First-principles data

According to PET-MAD-S 1.6+D3(BJ) (machine-learned potential), Al3V3N8 (space group R-3m) (remark: without LO-TO splitting) has a highest phonon wavenumber at q = 0 (without LO–TO splitting) of 846 1/cm.
At the GGA-PBE level, Li2AgAuPd2O4 (space group Pmm2) shows a computed electronic band gap of 0.26 eV.
At the GGA-PBEsol level, manganese aluminum boride MAB phase shows a near-Fermi-level density of states (DOS, window half-width ≈ 0.2 eV) of 0.541 states/eV per atom, a spin polarization P close to the Fermi level of 19.07 % and a largest atomic spin magnetic moment of 0.347 μB. In the lab, it shows an ordered moment of 0.71 μB (for Mn, 1.6 K, neutron powder diffraction).
According to GGA-PBEsol, PtNiGeSi (space group P21/m) (-2.25% biaxial strain in the (100) plane, other dimensions held) has a near-Fermi-level density of states (DOS, window half-width ≈ 0.2 eV) of 0.321 states/eV per atom.
At the PET-OMat-S (machine-learned potential) level, CrSb2 (space group Fdd2) (+1.5% biaxial strain in the (010) plane) shows an atomic volume of 24.3 Å3/atom. Measurements on unstrained CrSb2 (Pnnm) find a volume of 22.59 Å³/atom (diffraction).
According to RPBE, PtPdSi4 (space group R-3m) (strained +3% in shear between [1-100] and [0001]) has a near-Fermi-level density of states (DOS, window half-width ≈ 0.2 eV) of 0.441 states/eV per atom.
At the GGA-PBEsol level, ordered AlAs0.75Sb0.25 (space group Amm2) (fixed Ga4As3Sb cell) shows a nearest-neighbor distance averaged over all atoms of 2.477 Å and an average Al-site bond length (4 nearest neighbors) of 2.505 Å.
At the GGA-PBE level, ordered Ge0.25Si0.75O2 (space group Cmmm) shows a longest Ge bond length in the first coordination shell of 1.925 Å.
According to HSE03, A-type scandia has a computed direct gap E_g,dir of 5.268 eV. In experiments on Sc2O3 (Ia-3), the band gap is 5.7 eV.
According to GW (G₀W₀@PBE), 2H-silicon carbide (space group P63mc) (under uniaxial strain of -0.5% in the [11-20] direction) has a computed electronic band gap of 3.08 eV. Measurements on unstrained SiC (P63mc) find a band gap of 3.33 eV (optical).
At the PBE+D3 level, Ag8SbAs3 (space group Amm2) shows a near-Fermi-level density of states (DOS, window half-width ≈ 0.4 eV) of 0.378 states/eV per atom.
At the MACE-MPA-0 (machine-learned potential) level, PtAu2NiSi4 (space group Pm) shows an atomic volume of 16.6 Å3/atom.
At the r²SCAN level, NbCoSn (space group F-43m) (-0.75% (001) biaxial strain) shows a computed direct gap E_g,dir of 1.537 eV.
At the MACE-MPA-0 (machine-learned potential) level, WCoAl (space group P3112) shows an enthalpy of formation of -0.05 eV/atom.
At the r²SCAN level, WFe2Al (space group Fm-3m) (remark: not the ground state) shows a magnetization M of 0.24 μ_B/atom.
At the MACE-MPA-0 (machine-learned potential) level, Fe2Co2MnNi (space group P4/mmm) shows an atomic volume of 11.8 Å3/atom.
At the GGA-PBEsol level, chromium tantalate (space group I41md) (ferromagnetic) shows a magnetization M of 0.50 μ_B/atom.
According to PET-OMat-S (machine-learned potential), Pr2V2O7 (space group Fd-3m) (remark: without LO-TO splitting) has a highest phonon wavenumber at q = 0 (without LO–TO splitting) of 692 1/cm.
According to GGA-PBE, HfNiGe (space group F-43m) (-2% (001) biaxial strain) has a computed direct gap E_g,dir of 1.160 eV.
According to r2SCAN+SOC, PtSn4-type IrSn4 (-0.75% (001) biaxial strain) (remark: doubtful) has a near-Fermi-level density of states (DOS, window half-width ≈ 0.2 eV) of 0.386 states/eV per atom.
According to GGA-PBE, ordered SrHf0.5Ti0.5O3 (space group I4/m) (biaxially strained by +2.25% in the (001) plane, cell otherwise fixed) has a nearest-neighbor distance averaged over all atoms of 2.152 Å, a shortest Ti–neighbor distance in the first coordination shell of 1.978 Å and a longest Ti bond length in the first coordination shell of 2.023 Å.
At the DFT-LDA level, GaInN2 (space group P3m1) shows an enthalpy of formation of -0.38 eV/atom.
At the GGA-PBEsol level, ordered PbTe0.75Se0.25 (space group Pm-3m) shows a lattice parameter along the a axis of 6.351 Å, a crystal density of 8.367 g/cc, a nearest-neighbor distance averaged over all atoms of 3.175 Å, a shortest Se–neighbor distance in the first coordination shell of 3.175 Å and a longest Se bond length in the first coordination shell of 3.175 Å.
At the SCAN level, KMoS2 (space group P-1) (remark: doubtful: it includes the strain energy of another functional's geometry) shows an enthalpy of formation of -1.01 eV/atom.